crystal, space group, case, method, remark, result, measured
AlAs6B5, Amm2, -, DFT (LDA), -, ΔEf 0.50 eV/atom, -
α-FeSi2, -, -, DFT (r2SCAN), -, calculated band gap 0.00 eV, "FeSi2 (Cmce): band gap 0.87 eV (direct, optical absorption)"
ordered AlSb0.25As0.75, P-43m, "ε_[001] = +3%, uniaxial", hybrid DFT (HSE06), -, calculated direct band gap 1.326 eV, -
Ge2HfO8Zr, I-4, -, DFT-PBEsol, -, ΔEf -2.66 eV/atom, -
M'-O4TaY, P2/c, (100) in-plane biaxial strain of +1%, DFT-PBE, -, calculated direct band gap 4.429 eV, unstrained O4TaY (C2/c): band gap 5.0 eV (transmittance)
O5TiW, Pm, P = 5 GPa, DFT-PBEsol, -, calculated direct band gap 1.428 eV, -
AgF7NaNi2, C2/c, -, DFT (r2SCAN), -, magnetization M 0.09 Bohr magnetons per atom, -
CaO6SrZr2, P4/mmm, -, revTPSS, -, calculated direct band gap 3.762 eV, -
AgCr2CuSe4, Cm, -, DFT (r2SCAN), -, magnetization M 0.75 Bohr magnetons per atom, -
B2NP, P-6m2, -, r²SCAN+rVV10, -, V/N 12.4 Å3/atom, -
TlCoAlF6, P321, -, PBE+U, -, V/N 14.1 Å3/atom, -
hexagonal WSi2, P6222, -1.2% biaxial strain in the (0001) plane, PET-OMat-S (machine-learned potential), -, wavenumber of the lowest-lying optical phonon at the Brillouin zone centre (negative if imaginary) 141.0 1/cm, -
ordered GeS0.6Te0.4, R-3m, -, SevenNet-l3i5 (machine-learned potential), -, wavenumber of the lowest-lying optical phonon at the Brillouin zone centre (negative if imaginary) -134.8 1/cm, -
Nb2O8TiV, Cm, "ε_[001] = -0.75%, uniaxial", CHGNet 0.3.0 (machine-learned potential), -, V/N 13.4 Å3/atom, -
HfSnSSe3, -, sheet, DFT-PBEsol, -, E_vac − EF 5.83 eV, -
Co2Ni2SiGe, Pm, -, DFT-PBEsol, -, V/N 10.8 Å3/atom, -
MoNbS4, P-6m2, -, optB88-vdW, -, D(E) averaged from about 0.2 eV below to about 0.2 eV above EF 0.440 states/eV per atom, -
SnGeSiO6, P2, -, SevenNet-0 (machine-learned potential), -, ΔEf -1.92 eV/atom, -
CaO12Pb2SrTi4, I4/mmm, -, DFT (LDA), -, ΔEf -3.06 eV/atom, -
AsNb3P2, Cm, "Cm ordering, 25% unlike pairs", TPSS, doubtful: it includes the strain energy of another functional's geometry, ΔEf -0.93 eV/atom, -
GeHfNbSi, Pmmm, -, PET-OMat-S (machine-learned potential), -, wavenumber of the lowest-lying optical phonon at the Brillouin zone centre (negative if imaginary) -26.50 1/cm, -
ReVS3Te, Pmn21, -, PBE+D3(BJ), doubtful: the gap is so narrow that the bands may be inverted, mh* (harmonic average over directions) 1.369 m₀, -
CdMgO8W2, P2, -, DFT-PBE, doubtful, electron effective mass 2.41 m₀, -
In4O4SSe, Pmmm, (001) in-plane biaxial strain of +2%, PET-MAD-S 1.6 (machine-learned potential), -, energy relative to the unstrained structure 9.177 meV/atom; mean in-plane stress (negative in compression) 4.154 GPa, -
GeHfO8Si2, Pm, -, DFT-PBE, -, electron effective mass 0.58 m₀, -
BiGe2SbTe5, R3m, -, r²SCAN+rVV10, -, calculated direct band gap 0.317 eV, -
CaCu3O12Pt4, Im-3, -, DFT-PBE, -, V/N 11.0 Å3/atom, volume 10.50 Å³/atom (diffraction)
Cr5Te8, P-3m1, +2% biaxial (0001) strain at constant perpendicular cell length, DFT-PBE, -, D(E) averaged from about 0.4 eV below to about 0.4 eV above EF 0.457 states/eV per atom; spin polarisation near the Fermi level 67.51 %; largest single-site spin moment (m_max) 3.127 Bohr magnetons; energy relative to the unstrained structure 6.426 meV/atom; mean in-plane stress (negative in compression) 1.883 GPa, -
GeN8Si2SnZn4, P1, -, DFT-PBE, -, V/N 11.6 Å3/atom, -
tetragonal Mn2Sb, -, -, vdW-DF2, not the ground state, magnetization M 2.39 Bohr magnetons per atom, saturation moment per atom 0.633 μB
cubic Ag2O, -, "ε_[110] = +0.75%, uniaxial", DFT-PBEsol, -, wavenumber of the lowest-lying optical phonon at the Brillouin zone centre (negative if imaginary) 43.50 1/cm, -
famatinite Ga0.75Al0.25As, -, +1.5% biaxial (100) strain at constant perpendicular cell length, DFT-PBEsol, -, wavenumber of the lowest-lying optical phonon at the Brillouin zone centre (negative if imaginary) 78.07 1/cm, -